CdSbO2F (space group P21/m); SevenNet-l3i5+D3(BJ) (machine-learned potential); average volume per atom: 15.6 Å³/atom
Ti₃Pd₅ (space group P4/mmm, no. 123); HSE06; average volume per atom: 15.3 Å³/atom
PdCo₂PtGe₂ (space group Amm2, no. 38), at 1.5 GPa; MACE-MPA-0 (machine-learned potential); average volume per atom: 13.7 Å³/atom
NaInO₂ (space group R-3m, no. 166), -0.8% uniaxial strain along [1-100]; MS-B86bl; average volume per atom: 12.8 Å³/atom
Sr₃Pb₅O₈ (space group I4mm, no. 107); PBEsol; average volume per atom: 18.4 Å³/atom
Co₃Al₂ (space group P4/mmm, no. 123), +1% biaxial strain in the (001) plane; PBEsol; average volume per atom: 11.2 Å³/atom
VHfCN (space group R3m, no. 160), -1.5% uniaxial strain along [1-100]; r2SCAN; average volume per atom: 10.3 Å³/atom
C₅H₅ClIN (space group P2₁/m, no. 11), -1.5% uniaxial strain along [001]; MACE-MPA-0+D3(BJ) (machine-learned potential) (remark: doubtful: it relaxed to a cell whose proportions differ from the given one's by over 8%); average volume per atom: 14.6 Å³/atom [measured: unstrained C5H5ClIN (P21/m): volume 14.63 Å³/atom (295 K, diffraction)]
Zr₇Mn₂ (space group C2/m, no. 12); PET-OMat-S (machine-learned potential); average volume per atom: 20.1 Å³/atom
Y₃O₄At (space group P4/mmm, no. 123); r2SCAN; average volume per atom: 18.4 Å³/atom
ordered Zn₀.₆Cd₀.₂Hg₀.₂Se₀.₂Te₀.₈ (space group Pm, no. 6); r2SCAN; average volume per atom: 30.0 Å³/atom
TiW₂AlC₂ (space group P6₃/mmc, no. 194), +3% biaxial strain in the (0001) plane; SevenNet-l3i5 (machine-learned potential); average volume per atom: 12.8 Å³/atom
Y₃NiZn₂Al₃ (space group P-62m, no. 189), +2% uniaxial strain along [0001]; r2SCAN; average volume per atom: 19.5 Å³/atom
Cr5Fe3 (space group Cmmm); r2SCAN (remark: doubtful); average volume per atom: 12.3 Å³/atom
ordered HfS₀.₅Se₀.₅Te (space group Pmm2, no. 25), at 1 GPa; r2SCAN; average volume per atom: 28.4 Å³/atom
Sr2CaHf3O9 (space group Pm); r2SCAN; average volume per atom: 13.3 Å³/atom